DFT results

| formula | symmetry | system | method | result | measured |
|---|---|---|---|---|---|
| Ag2S | P212121 | - | DFT (r2SCAN) | V/N 18.3 Å³/atom | Ag2S (P21/c): volume 18.90 Å³/atom (diffraction) |
| SbF3 | Ama2 | start: r²SCAN | G₀W₀@r2SCAN | min. E$_g$^dir (G0W0, r2SCAN start) 8.06 eV; offset of the smallest direct gap above the band gap in G0W0 starting from r2SCAN 0.54 eV | - |